Computed values

Crystal	Symmetry	System	Theory	Cell volume per atom [Å^3/atom]	experiment
triclinic C₂F₆Hg₂O₆S₂	P1̄	pressure: 3 GPa	SevenNet-0+D3(BJ) (machine-learned potential)	13	C2F6Hg2O6S2 (P-1) at ambient pressure: volume 15.53 Å³/atom (diffraction)
Mg3PN3	P63/mmc	at 4.5 GPa	AM05	13	-